Simulation summary

Compound, Symmetry, System, Theory, Remark, Result, lab value
SrAl2, Fd-3m, fixed BaAl2 cell, PBEsol, -, density of states within about 0.2 eV of the Fermi level 0.527 states/eV per atom; shear modulus (Hill average) 33.47 GPa; Young's modulus (Hill average) 77.56 GPa; elastic constant C11 79.67 GPa; elastic constant C12 16.98 GPa; elastic constant C44 34.97 GPa, -
SbScSeTe2, R3m, -, LDA, -, energy of formation -0.80 eV per atom, -
dhcp Pd, P63/mmc, -, PBE, without LO-TO splitting, top optical phonon 211 cm⁻¹, -
HfTiZr2S8, C222, "(100) biaxial strain, ε = -1.5%", PBE, -, volume 22.9 Å³ per atom, -
Ti3VO8, C222, under uniaxial strain of -2% in the [100] direction, PBEsol, doubtful, density of states within about 0.4 eV of the Fermi level 0.280 states/eV per atom; spin polarisation near the Fermi level 86.90 %, -
ordered Sc0.5Al0.5N, P3m1, "(0001) biaxial strain, ε = -1.5%", PBE, -, "energy relative to the unstrained cell 4.354 meV/atom; mean in-plane stress, positive in tension -3.724 GPa", -
MgGeN2, P3m1, -1.5% biaxial strain in the (0001) plane, PBE+D3(BJ), -, "energy relative to the unstrained cell 5.725 meV/atom; mean in-plane stress, positive in tension -5.035 GPa", -
Sr2GaTaO6, P4/mbm, -, SevenNet-l3i5 (machine-learned potential), -, volume 12.7 Å³ per atom, "Sr2GaTaO6 (I4/m): volume = 12.27 Å³/atom (298 K, diffraction)"
rock-salt ScN, Fm-3m, -, PET-MAD-S 1.6 (machine-learned potential), -, energy of formation -2.23 eV per atom, "formation enthalpy = -284.5 kJ/mol (single crystal, 298 K)"
Ti4Co7Ge6, Im-3m, pressurized to 1.5 GPa, PBE, -, lattice constant a 7.636 Å; density 7.755 g/cm³; mean distance to the nearest neighbour 2.460 Å; shortest distance from Co to its first shell of neighbours 2.386 Å; longest distance from Co to its first shell of neighbours 2.387 Å; change in volume -0.842 %, -
fluorite-type PtAl2, Fm-3m, -, PBE, -, density of states within about 0.2 eV of the Fermi level 0.400 states/eV per atom; mean Fermi velocity 9.839 10⁵ m/s; shear modulus (Hill average) 39.44 GPa; Young's modulus (Hill average) 107.4 GPa; elastic constant C11 173.1 GPa; elastic constant C12 108.1 GPa, -
InAlO3, R3c, "(11-20) biaxial strain, ε∥ = +1%, ε⊥ = 0", HSE06@PBE, -, calculated smallest direct gap 3.936 eV, -
ordered Zr0.25Ti0.75O2, Cm, -, PBE, -, volume 12.9 Å³ per atom, -
PdNi3SiGe3, Pm, -, r²SCAN, doubtful: it includes the strain energy of another functional's geometry, energy of formation -0.33 eV per atom, -
ordered PdTe0.5Se1.5, P21, under uniaxial strain of +1% in the [001] direction, r²SCAN, -, density of states within about 0.4 eV of the Fermi level 0.551 states/eV per atom, -
Al2B3N4P, Cm, pressurized to 6 GPa, rev-vdW-DF2, -, volume 10.3 Å³ per atom, -
Sr2TiTaO6, I4/m, -, PBEsol, -, density of states within about 0.2 eV of the Fermi level 0.215 states/eV per atom, -
zincblende AlAs, F-43m, -, PBE, -, mean electron mass 0.32 electron masses, "electron mass = 0.35 m_e (zincblende, X minimum)"
TiNiGe2, Pmn21, -, r²SCAN, -, longest distance from Ni to its first shell of neighbours 2.718 Å, -
Cr3Fe2Si3, Ibam, -, PBE, -, net moment 0.00 μB per atom, -
La7Ni3, P63mc, "[11-20], [0001] shear strain component = +4.5%", PET-OMAD-S (machine-learned potential), -, energy relative to the unstrained cell 0.688 meV/atom; shear stress 0.262 GPa, -
Y2InGaO6, P-6m2, "(0001) biaxial strain, ε∥ = +2%, ε⊥ = 0", MACE-MPA-0 (machine-learned potential), -, "energy relative to the unstrained cell 10.79 meV/atom; mean in-plane stress, positive in tension 5.975 GPa", -
TaZrTi2O8, Cmm2, -, r²SCAN, -, largest spin moment on one atom 0.526 μB, -
Cd2Si2S3Te3, C2/m, -, rev-vdW-DF2, -, volume 23.7 Å³ per atom, -
CrPCl, -, 2D sheet, r²SCAN, -, largest spin moment on one atom 2.673 μB, -
ordered Ge0.25Si0.75, P3m1, -, PBEsol, -, lowest optical phonon at the zone centre (negative if imaginary) 84.03 cm⁻¹, -
Mg2HgSTe2, P3m1, -, RPBE, -, volume 32.4 Å³ per atom, -
gray Se, -, -, PBE, -, volume 29.5 Å³ per atom, volume = 27.10 Å³/atom (diffraction)
HfZr2CN2, P3m1, pressurized to 6 GPa, MACE-MPA-0 (machine-learned potential), -, volume 12.0 Å³ per atom, -
In3GaPAs3, Pm, "(100) biaxial strain, ε = +2.4%", r²SCAN, -, calculated smallest direct gap 0.203 eV, -
ordered Mg0.5Zn0.5Se, R-3m, under uniaxial strain of -2% in the [0001] direction, PBEsol, -, "energy relative to the unstrained cell 3.301 meV/atom; uniaxial stress, positive in tension -2.103 GPa", -
CdBrI, P-4m2, fixed HgBrI cell, LDA, -, calculated band gap 1.64 eV, -